Calculated properties

| Compound | Space group | Case | Functional | net magnetization [μ_B/atom] | expt. |
|---|---|---|---|---|---|
| VNbAs2Cl2 | P2/m | +2% biaxial strain in the (010) plane | r²SCAN | 0.00 | - |
| Sr2VReO6 | Fm-3m | - | r²SCAN | 0.14 | - |
| MgFeV2O6 | P1 | - | PBE+U | 0.20 | - |
| NaMnP3O9 | P-6c2 | - | PBE+U | 0.00 | - |
| nickelous oxide | F-43m | - | LDA | 0.62 | - |
| YMoSe3 | P3m1 | uniaxial strain ∥ [11-20]: +1.5% | LDA | 0.00 | - |
| SiNi3 | Pm-3m | on the lattice of PtNi3 | GGA-PBEsol | 0.00 | - |
| CeRhHg2In3 | P-4m2 | - | revTPSS | 0.12 | - |
| Mo2V2S5Se3 | P3m1 | - | PBE+D3(BJ) | 0.14 | - |
| K2Y2V3O10 | I4/mmm | - | PBE+U | 0.18 | - |
| B2 CoFe | Pm-3m | uniaxial strain ∥ [001]: +2.4% | MS2 | 2.37 | unstrained CoFe (CuZn type, Pm-3m): saturation moment per atom 2.35 μB (0 K, ordered state) |
| Ti3Co3SiGe2 | P-62m | - | GGA-PBEsol | 0.00 | - |
| strontium iron niobate | P4/mmm | - | GGA-PBEsol | 0.37 | - |
| Fe2NiSi | F-43m | - | GGA-PBE | 1.19 | saturation moment per atom 1.025 μB (inverse Heusler, Hg2CuTi type, SQUID magnetometry) |
| Ca2FeVO6 | C2/m | - | PBE+U | 0.00 | - |
| CoCu | P-6m2 | - | WC | 0.78 | - |
| LaMn2Li3 | P6/mmm | uniaxial strain ∥ [1-100]: +1.2% | GGA-PBEsol | 0.00 | - |
| MnNiTe2 | P-3m1 | - | GGA-PBE | 0.82 | - |
| Cu2HgSiO4 | P-3m1 | - | r²SCAN | 0.06 | - |
| Ca2Ni2Ge | Fdd2 | - | GGA-PBE | 0.00 | - |
| ErGa3 | Pm-3m | at a pressure of 15 GPa | r²SCAN | 0.67 | - |
| perovskite-type GdRh3B | - | -3.6% [001] uniaxial strain, lateral dimensions fixed | GGA-PBE | 1.38 | unstrained GdRh3B (cubic perovskite, Pm-3m): saturation moment per atom 1.374 μB (ceramic, 2 K, isothermal magnetisation) |
| MnBiS2Cl | C2/m | - | GGA-PBEsol | 1.00 | - |
| Li2InFeO4 | F222 | - | GGA-PBE | 0.00 | - |